First-principles data

We ran GGA-PBE on GeZr2O6 (C2, no. 5) (+1.5% [001] uniaxial strain) and found that its lattice constant a is 9.969 Å, its lattice constant b is 6.047 Å, its lattice constant c is 6.504 Å, its density is 2.975 g/cm³, its mean distance to the nearest neighbour is 1.853 Å and its shortest distance from O to its first shell of neighbours is 1.774 Å. We ran PBE+D3(BJ) on TaTiS2Se2 (C2/m) (+0.75% biaxial strain in the (100) plane) and found that its lattice constant a is 13.10 Å, its lattice constant b is 3.425 Å, its lattice constant c is 5.940 Å, its density is 6.266 g/cm³, its mean distance to the nearest neighbour is 2.482 Å and its shortest distance from Ta to its first shell of neighbours is 2.467 Å. We ran GGA-PBE on ZrMoO4F2 (Pmmm) and found that its lattice constant a is 3.908 Å, its lattice constant b is 4.153 Å, its lattice constant c is 7.943 Å, its density is 3.724 g/cm³ and its mean distance to the nearest neighbour is 1.932 Å. When Pt3Zn3Sn2 (Pmm2) (-1% uniaxial strain along [100]) is calculated with r²SCAN, the lattice constant a is 4.759 Å, the lattice constant b is 6.035 Å, the lattice constant c is 4.641 Å, the density is 12.69 g/cm³, the mean distance to the nearest neighbour is 2.654 Å and the shortest distance from Sn to its first shell of neighbours is 2.688 Å. When Li2MnCl4 (Fmmm, no. 69) (biaxial ε∥ = +3%, (001) plane) is calculated with GGA-PBE, the lattice constant a is 7.483 Å, the lattice constant b is 7.485 Å, the lattice constant c is 10.20 Å, the density is 2.448 g/cm³, the mean distance to the nearest neighbour is 2.491 Å and the shortest distance from Li to its first shell of neighbours is 2.550 Å. When NbMo3S8 (Pmm2, no. 25) is calculated with r²SCAN+D3(BJ), the lattice constant a is 3.215 Å, the lattice constant b is 12.16 Å, the lattice constant c is 5.570 Å, the density is 4.858 g/cm³, the mean distance to the nearest neighbour is 2.410 Å and the shortest distance from Nb to its first shell of neighbours is 2.433 Å. We ran GGA-PBEsol on LaIr3Ge2 (P6/mmm, no. 191) (+3% [1-100] uniaxial strain) and found that its lattice constant a is 5.753 Å, its lattice constant c is 3.771 Å, its density is 13.46 g/cm³, its mean distance to the nearest neighbour is 2.627 Å, its shortest distance from Ir to its first shell of neighbours is 2.494 Å and its longest distance from Ir to its first shell of neighbours is 2.876 Å. We ran GGA-PBEsol on vaesite (NiS2) and found that its lattice constant a is 5.523 Å, its density is 4.843 g/cm³ and its mean distance to the nearest neighbour is 2.174 Å. When NiS2 (Pa-3) is measured, a = 5.689 Å (pyrite, single crystal, powder x-ray diffraction) and the density is 4.435 g/cm³ (vaesite, 298 K, X-ray cell volume).